4H-SnS2; PBE+D3(BJ) (remark: without LO-TO splitting); maximum zone-center phonon frequency (no LO-TO splitting): 347 cm-1 [experimental value: SnS2 (P-3m1): highest zone-centre phonon 339 cm⁻¹ (single crystal, room-temperature far-infrared reflectivity)]
9R Li (R-3m), +1% uniaxial strain along [0001]; MEAM (force field) (remark: without LO-TO splitting); maximum zone-center phonon frequency (no LO-TO splitting): 224 cm-1
intermetallic FePtPd2 (F-43m); SevenNet-0 (machine-learned potential) (remark: without LO-TO splitting); maximum zone-center phonon frequency (no LO-TO splitting): 172 cm-1
ordered HfS1.5Se0.5, two-dimensional (2D) nanosheet, +0.75% uniaxial strain in its plane, at right angles to a shortest lattice vector; PET-OMat-S+D3(BJ) (machine-learned potential) (remark: without LO-TO splitting); maximum zone-center phonon frequency (no LO-TO splitting): 315 cm-1